DFT results

Experiment gives Y2NiMnO6 (P21/c) a saturation moment per atom of 0.485 μB (polycrystal, magnetisation at 5 K and 5 T).
Q: What does r²SCAN+U give for double perovskite yttrium nickel manganite?
A: The magnetization M is 0.50 μ_B/atom.

Task: estimate the r²SCAN+rVV10 shifted to the HSE06 gap result for TlKCs2Cl4 in P2/m.
Answer: optical absorption edge at 1 μm⁻¹ (direct transitions only) 5.07 eV, computed energy difference ΔE (absorption onset minus band gap) 0.22 eV, optical absorption edge at 10 μm⁻¹ (direct transitions only) 5.56 eV, coefficient of direct absorption for 589 nm light 0.00 per μm and photovoltaic efficiency limit of a 0.5 μm film from direct optical transitions 0.0 %

Measurements on ZnSe (phase not stated) find a hole mass of 0.6 m_e (300 K, zincblende and wurtzite not distinguished).
Q: What does r²SCAN give for ZnSe in P63mc?
A: The electron DOS effective mass is 0.13 m0, the effective density of states in the conduction band at room temperature is 1.2e+18 per cm³, the splitting between the lowest and second-lowest conduction bands is 0.35 eV, the m_h* is 1.1 m0, the hole density-of-states effective mass is 1.7 m0 and the effective valence band density of states (300 K) is 5.6e+19 per cm³.

Q: What does r²SCAN give for Au3AgBa3 in Imm2?
A: The enthalpy of formation is -0.68 eV atom⁻¹.

Task: estimate the r²SCAN+rVV10 result for La5GeSe4 in I4/m.
Answer: ε_1 at 633 nm 2.5 and ε_2 at 633 nm 5.8

Q: What does r²SCAN give for Al4Pd3La2Si in P-4m2?
A: The plasma frequency ω_p is 3.93 eV, the square root of the mean-square Fermi velocity is 4.41 ×10⁵ m/s, the interconnect figure of merit ρλ is 15.4 ×10⁻¹⁶ Ω m², the minimum plasma frequency is 2.08 eV, the Drude plasma energy (maximum over directions) is 4.58 eV and the resistivity × MFP along the best axis is 11.6 ×10⁻¹⁶ Ω m².

Q: What does r²SCAN+U give for NpGa2TlBr6 in P21/c?
A: The shortest Ga–Br distance is 2.85 angstrom, the shortest Np–Br distance is 2.91 angstrom and the shortest Tl–Br distance is 3.26 angstrom.

Q: What does r²SCAN give for MgNiN in P4/mmm (remark: metallic, and in good metals electrons carry most of the heat)?
A: The B/G ratio is 1.74, the longitudinal sound velocity is 7.27 km s⁻¹, the sound velocity v_T (shear mode) is 4.15 km s⁻¹, the average speed of sound is 4.61 km s⁻¹, the Debye temperature is 608 K and the κ_min is 1.7 W/m-K.